First-principles data

Calculations on a (100)-oriented NbAs<sub>2</sub> surface in C2/m (4.1 Å thick film) with PBE yield a surface energy of 1.01 J/m2. Calculations on a neutral missing carbon atom (VC) in antiperovskite Sc<sub>3</sub>AlC (40-site supercell, all Δμ = 0 relative to the elemental phases) with LAK (remark: doubtful: it includes the strain energy of another functional's geometry) yield a defect formation energy of 2.03 eV. Calculations on a (010)-oriented ordered Mg<sub>0.5</sub>Zn<sub>0.5</sub>O surface in Cm (4.9 Å thick film) with HSE06@PBE yield a calculated minimum vertical band gap of 3.882 eV. Measurements on Mg0.5Zn0.5O (alloy, P63mc) find a band gap of 4.5 eV (film). Calculations on a neutral Si vacancy in Cu2CoSiS4 in I-42m (32-atom cell, from the pure elements) with PBE (remark: not the ground state) yield a defect formation energy of 2.77 eV. Calculations on KRb2Au3Sb2 in R-3m with PET-MAD-S 1.6 (machine-learned potential) yield a V/N of 32.7 Å3/atom. With PBE, we obtain for a (100)-oriented RuPdNiSi<sub>6</sub> surface in I4mm (7.8 Å thick film) an average nearest-neighbor distance ⟨d<sub>NN</sub>⟩ of 2.370 angstrom, an extent of the slab's atomic coordinates along the surface normal of 6.975 angstrom and a shortest interatomic distance of 2.224 angstrom. Calculations on Ti<sub>2</sub>Ru<sub>2</sub>IrRhAl<sub>2</sub> in I4mm with BLYP yield a DOS near E<sub>F</sub> (about ±0.4 eV) of 0.297 states/eV per atom. With bond-order (force field), we obtain for ZnTe in F-43m a V/N of 27.4 Å3/atom. Experimentally, ZnTe (F-43m) has a volume of 28.22 Å³/atom (diffraction).